HSE gives BaPtGaSn2 [I4mm] a volume per atom of 25.2 Å³ per atom. GGA-PBEsol predicts that Ga4As2BiP [I-4] (+1.6% biaxial strain in the (110) plane) has a volume per atom of 24.5 Å³ per atom. MACE-MPA-0 (machine-learned potential) predicts that CaMgSeS [#38] (uniaxial strain ε = -3.6% along [010]) has a volume per atom of 24.0 Å³ per atom. r²SCAN gives SrZnO₂ [#63] a volume per atom of 13.8 Å³ per atom. In experiments on SrZnO2 (Pnma), the volume is 13.90 Å³/atom (diffraction). HSE06+D3(BJ) predicts that Zr₂PSeS [#10] has a volume per atom of 20.3 Å³ per atom. r²SCAN gives zinc-blende AlAs a volume per atom of 22.9 Å³ per atom. When it is measured, the volume is 22.67 Å³/atom (diffraction). SCAN predicts that BaCu2Ga [R-3m] has a volume per atom of 22.1 Å³ per atom. PET-MAD-S 1.6 (machine-learned potential) gives V₄MoAl [#123] a volume per atom of 14.1 Å³ per atom. GGA-PBEsol gives BiSb₃O₈ [#5] (+1% (001) biaxial strain) a volume per atom of 13.0 Å³ per atom. GGA-PBEsol gives SrCaS2 [R-3m] (+1% biaxial strain in the (10-10) plane) a volume per atom of 24.7 Å³ per atom. SevenNet-l3i5 (machine-learned potential) predicts that Ca4Sc6O13 [I-43m] has a volume per atom of 18.4 Å³ per atom. r2SCAN+rVV10 predicts that WPtS₃Se [#156] has a volume per atom of 19.4 Å³ per atom.